First-principles data

formula & space group & case & method & remark & result & measured \\
\hline
FeCo2Mg4 & I4/mmm & on the lattice of FeCo2Al4 & r2SCAN & - & mean density of states in a window of roughly ±0.2 eV centred on E_F 0.587 states/eV per atom; near-E_F spin polarization -40.09 %; highest spin moment of any atom 2.492 μ_B & - \\
NbLa2AsO8 & #119 & +2% biaxial strain in the (100) plane, other dimensions held & r2SCAN & - & low-frequency dielectric constant 13.2 & - \\
In2HfBr6 & C2/m & - & optB88-vdW & doubtful: it includes the strain energy of another functional's geometry & heat of formation -1.44 eV per atom & - \\
GaHf4GeC2 & #187 & - & r2SCAN & - & atomic volume 16.0 Å³/atom & - \\
ordered Ga0.5Al0.5P & #12 & - & r2SCAN & - & average distance from Al to its 4 nearest neighbors 2.415 angstrom & - \\
Ir6TaZr & #123 & - & LDA & doubtful: it includes the strain energy of another functional's geometry & heat of formation -0.71 eV per atom & - \\
half-Heusler IrNbGe & - & - & LDA & - & atomic volume 17.2 Å³/atom & IrNbGe (Pnma): volume = 15.52 Å³/atom (diffraction) \\
ScZn2Al3 & P6/mmm & - & HSE06 & without LO-TO splitting & ω_max(Γ) 429 cm-1 & - \\
TiF & R-3m & - & rVV10 & - & lowest zone-center optical phonon frequency (negative if imaginary) 135.6 cm-1 & - \\
thallium gallium diselenide & #31 & - & N12 & - & atomic volume 25.9 Å³/atom & TlGaSe2 (I4/mcm): volume = 26.01 Å³/atom (diffraction) \\
La3Y2LuSb3Bi3 & #8 & - & r2SCAN & - & atomic volume 33.0 Å³/atom & - \\
ZrBa2Li2S5 & #12 & -0.5% biaxial strain in the (001) plane & PET-MAD-S 1.6 (machine-learned potential) & - & energy relative to the unstrained structure 0.420 meV/atom; direction-averaged in-plane stress σ_ip (positive for tension) -0.546 GPa & - \\
AuBa2P & #225 & -0.75% biaxial strain in the (111) plane & HSE06 & - & calculated energy gap 0.98 eV & - \\
HgN2 & #12 & - & LDA & - & calculated energy gap 1.17 eV & - \\
Au2AgCoIn2 & C2 & - & PBEsol & not the ground state & total magnetic moment per atom 0.13 μB/atom & - \\
PbSn4 & #87 & - & PET-OMat-S (machine-learned potential) & - & arithmetic mean of the Voigt and Reuss shear moduli 5.17 GPa; polycrystalline Young's modulus (Hill) 14.88 GPa; second-order elastic constant C11 48.78 GPa; second-order elastic constant C12 36.71 GPa; second-order elastic constant C13 38.33 GPa; second-order elastic constant C33 42.82 GPa & - \\
Si5CGe4 & I-4m2 & +2.4% shear strain between [110] and [001] & r2SCAN & without LO-TO splitting & ω_max(Γ) 558 cm-1 & - \\
Ni5GeAl & #123 & - & PET-OMat-S (machine-learned potential) & - & second-order elastic constant C44 96.05 GPa; ν_VRH 0.355; polycrystalline P-wave velocity 5.348 km s⁻¹; speed of sound (shear waves, polycrystal) 2.536 km s⁻¹; θ_D from elastic constants 367.8 K & - \\
SnCdPAs & #24 & - & PET-OMAD-S (machine-learned potential) & - & K_0 58 GPa & - \\
Pt2Co3Al & #10 & - & PET-OMat-S (machine-learned potential) & without LO-TO splitting & ω_max(Γ) 354 cm-1 & - \\
Sc4PAsBiSb & #10 & - & rev-vdW-DF2 & - & mean density of states in a window of roughly ±0.2 eV centred on E_F 0.231 states/eV per atom & - \\
ZnLaGe2Si & #107 & - & LDA & doubtful: it includes the strain energy of another functional's geometry & heat of formation -0.39 eV per atom & - \\
Cr2MnMo3V6 & #65 & +2.4% uniaxial strain along [010], other dimensions held & HSE06 & - & calculated energy gap 0.00 eV & - \\
AlCu2Mg & #12 & - & optPBE-vdW & - & mean density of states in a window of roughly ±0.4 eV centred on E_F 0.256 states/eV per atom & - \\